First-principles data

Within r2SCAN meta-GGA, GaAl₂P₂N in Imm2 is found to have an electron band mass of 0.26 m0.
Within DFT (PBEsol), Pb₂TiSiO₆ in P4/mmm (remark: doubtful) is found to have an orientationally averaged electronic relative permittivity εr,∞ of 7.356 and a mean long-wavelength refractive index of 2.712.
Within rSCAN, ordered Sn₀.₃₇₅Ge₀.₆₂₅ in P-4m2 is found to have a near-Fermi-level density of states (DOS, window half-width ≈ 0.2 eV) of 0.029 states/eV per atom.
HfSi5C6 in R3 (+3% biaxial strain in the (0001) plane) was studied in CHGNet 0.3.0 (machine-learned potential), where its strain-induced change in total energy equals 14.76 meV/atom and its mean in-plane stress (negative in compression) equals 7.713 GPa.
Within SCAN+rVV10, Ba₃Lu₂O₆ in I4/mmm is found to have an electron band mass of 1.14 m0.
InAl4Sb5 in I-4 was studied in DFT (PBEsol) (remark: doubtful), where its electron band mass equals 0.16 m0.
In experiments on unstrained RuAl (Pm-3m), the volume is 13.39 Å³/atom (diffraction). B2 RuAl in Pm-3m (-0.75% biaxial strain in the (110) plane) was studied in HSE06 hybrid DFT, where its cell volume per atom equals 13.0 Å^3/atom.
Pb₃SiO₈ in Immm was studied in PBEsol+D3(BJ) (remark: doubtful: it includes the strain energy of another functional's geometry), where its formation enthalpy equals -1.22 eV atom⁻¹.
Pb4Se2STe in Cm was studied in HSE06 hybrid DFT, where its cell volume per atom equals 29.9 Å^3/atom.
Within HSE06 hybrid DFT, ordered Mg₀.₂₅Cd₀.₇₅O in Pmmm is found to have a theoretical bandgap energy of 1.24 eV.
Ti₅In in P-62m (biaxially strained by -1% in the (0001) plane) was studied in SevenNet-l3i5 (machine-learned potential), where its cell volume per atom equals 18.0 Å^3/atom.
Within DFT (PBEsol), Mo₂RhAl₉ in P312 is found to have a lowest zone-center optical phonon frequency (negative if imaginary) of 121.1 cm⁻¹, a basal-plane ρe-ph at room temperature of 42.63 μΩ·cm, a c-axis ρe-ph at room temperature of 55.34 μΩ·cm, a total EPC strength λ of 0.260 and a mean free path of electrons at room temperature of 8.199 nm.